Computed values

In2SbAsS6 (space group Pmn21); r2SCAN; bulk modulus 23 GPa
ScInN (scandium indium nitride) (space group R-3m); SevenNet-0 (machine-learned potential); bulk modulus 40 GPa
intermetallic TiTaNb (space group I4mm); HSE06; bulk modulus 151 GPa
ZrAg5 (space group Cmmm); PET-OMat-S (machine-learned potential); bulk modulus 95 GPa
BeMgSn2P4 (beryllium magnesium tin phosphide) (space group I-42m); PET-OMat-S+D3(BJ) (machine-learned potential); bulk modulus 69 GPa
RuNiCu (space group P4mm); PBEsol; bulk modulus 237 GPa
NaReCl6 (space group R-3); PBEsol; bulk modulus 6 GPa
ScTiCo4 (space group F-43m); PBEsol; bulk modulus 204 GPa
SrCoS2O8 (space group C2/m); PET-OMat-S (machine-learned potential); bulk modulus 54 GPa
intermetallic Nb7Au (space group P4/mmm); PBEsol; bulk modulus 190 GPa
LaAgSi (lanthanum silver silicide) (space group I41md); MACE-MPA-0 (machine-learned potential); bulk modulus 62 GPa
Cd2TiSe2S2 (space group Fmm2); PET-OMAD-S (machine-learned potential); bulk modulus 23 GPa
HfTaNiSi3 (hafnium tantalum nickel silicide) (space group Amm2); HSE06; bulk modulus 157 GPa
Pt4Al3Ga (space group Im-3m); PBEsol; bulk modulus 201 GPa
BeTe (beryllium telluride) (space group Cmc21); PBEsol; bulk modulus 60 GPa [lab value: BeTe (F-43m): bulk modulus 66.8 GPa]
D022 TiAl3; PBEsol; bulk modulus 112 GPa [lab value: bulk modulus 97 GPa (ultrasonic pulse echo)]